DFT results

cubic BaO3Zr (uniaxial strain ε = -2.4% along [111]) was studied in DFT-PBEsol, where its calculated energy band gap equals 2.94 eV. As measured, unstrained BaO3Zr (perovskite, Pm-3m) has a band gap of 5.0 eV (powder, optical spectroscopy).
cubic AlLaO3 (biaxially strained by -2.4% in the (111) plane) was studied in HSE06@PBE, where its calculated energy band gap equals 5.17 eV. In experiments on unstrained AlLaO3 (R-3c), the band gap is 5.6 eV (single crystal, optical measurement).
triclinic B2ClLaO4 (#2) was studied in DFT (LDA), where its calculated energy band gap equals 4.98 eV.
tetragonal Fe2O6PbZr (#123) (P = 6 GPa) was studied in DFT-PBEsol, where its calculated energy band gap equals 0.00 eV.
monoclinic ordered Zr0.4Ti0.6N (#12) (P = 4.5 GPa) was studied in SCAN, where its calculated energy band gap equals 0.00 eV.
hexagonal Al4As3B4N4P (#187) (+4.5% biaxial strain in (0001), no Poisson relaxation) was studied in PBE+D3(BJ), where its calculated energy band gap equals 0.00 eV.
Within DFT-PBE, ZrSiO4 (I41/amd) (-1.5% uniaxial strain along [110]) is found to have a calculated energy band gap of 4.60 eV. In the lab, unstrained ZrSiO4 (body-centred tetragonal, I41/amd) shows a band gap of 6.5 eV (approximate experimental value).
hexagonal InLuPd (#189) (biaxially strained by +1% in the (0001) plane) was studied in DFT-r2SCAN, where its calculated energy band gap equals 0.00 eV.
h-MgO was studied in GW (G₀W₀@PBE), where its calculated energy band gap equals 5.80 eV. As measured, MgO (rock-salt, Fm-3m) has a band gap of 7.8 eV (approximate).
hexagonal OTe2Y2 (#187) was studied in GW (G₀W₀@PBE), where its calculated energy band gap equals 1.19 eV.
orthorhombic AlB3N4 (#44) (P = 3 GPa) was studied in GLLB-SC, where its calculated energy band gap equals 5.50 eV.
orthorhombic ordered Mg0.25Cd0.75S0.5Se0.5 (#38) (biaxially strained by +1.2% in the (010) plane) was studied in DFT-HSE06, where its calculated energy band gap equals 2.14 eV.
Within DFT-r2SCAN, Sc2GaN3 (Immm) (+3.6% uniaxial strain along [100], other dimensions held) is found to have a calculated energy band gap of 1.24 eV.
Hf2ZrTiN4 (Cm) was studied in DFT (LDA), where its calculated energy band gap equals 0.00 eV.
An ultrathin sheet of S4SnZr (in-plane strain: -0.5%, biaxial) was studied in DFT (LDA) (remark: doubtful: the gap is so narrow that the bands may be crossed or inverted), where its calculated energy band gap equals 0.03 eV.
CdI2-type Se2Sn (biaxially strained by -1% in the (0001) plane) was studied in r²SCAN+D3(BJ), where its calculated energy band gap equals 0.70 eV. In experiments on unstrained Se2Sn (CdI2 type, P-3m1), the band gap is 1.03 eV (single crystal, 77 K, indirect, forbidden transitions, phonon energy ignored, optical absorption edge).